Simulation summary

Rh2GaBi(001) in P4/nmm, sites: 2 / RPA, on RPBE's structures / CO adsorption energy (RPA): -0.04 eV
NdYGaAlO6 in P-1 / HSE06 hybrid DFT (remark: 4f levels left out) / computed energy gap: 6.6 eV
BiHgO2Cl in P2_1/m / r²SCAN+D4 / enthalpy of formation: -1.0 eV per atom
Ti24TaN26 in P3m1 / r2SCAN meta-GGA / volumetric mass density: 5.79 g/cm3 / energy relative to competing phases: 40 meV atom⁻¹ / cohesive energy: 6.66 eV per atom / DOS at EF: 0.40 per eV per atom
Nb2MoO6(SO4)2 in P-1 / r²SCAN+rVV10 / V/N: 13 A^3/atom
AcZrO2N in Pc / r2SCAN meta-GGA / V/N: 15 A^3/atom
wurtz-stannite Ag2CdSiS4 / HSE06 hybrid DFT / computed Eg^dir: 2.21 eV / computed band gap in the presence of spin-orbit coupling: 2.20 eV; vs experiment: band gap = 2.56 eV (powder, diffuse reflectance)
Th3ZrTiN5 in Cm / DFT (PBEsol) / volumetric mass density: 10.64 g/cm3 / energy relative to competing phases: 152 meV atom⁻¹ / DOS at EF: 0.43 per eV per atom
MgZnPN3 in Cc, In atom occupying a Mg lattice site (In_Mg) / the study of a defect in HSE06 (with r²SCAN+rVV10's lattice and size correction) / HSE06 depth of the In donor level below the CBM: 0.78 eV / defect acceptor ionization energy EA − EV calculated with HSE06: 3.88 eV / HSE06 ionization energy of the deepest defect level, measured from the nearer band edge: 0.78 eV
CoVO4 in Cmcm / r²SCAN+U / volumetric mass density: 4.52 g/cm3 / energy relative to competing phases: 38 meV atom⁻¹
FeO in C2/c / r²SCAN+U / magnetization M: 0.0 Bohr magnetons per atom
Ge2Sb2Se5 in P-3m1 / HSE06 hybrid DFT / computed energy gap: 0.5 eV
Mn6Sc2O9 in P-31m / r2SCAN meta-GGA / enthalpy of formation: -2.4 eV per atom
HfPdAu in P4/nmm / r2SCAN meta-GGA / magnetization M: 0.0 Bohr magnetons per atom
KHf2As3 in P-3m1 / r²SCAN+rVV10 / enthalpy of formation: -1.0 eV per atom
BaTa3W3N9 in P31m / r2SCAN meta-GGA / enthalpy of formation: -0.9 eV per atom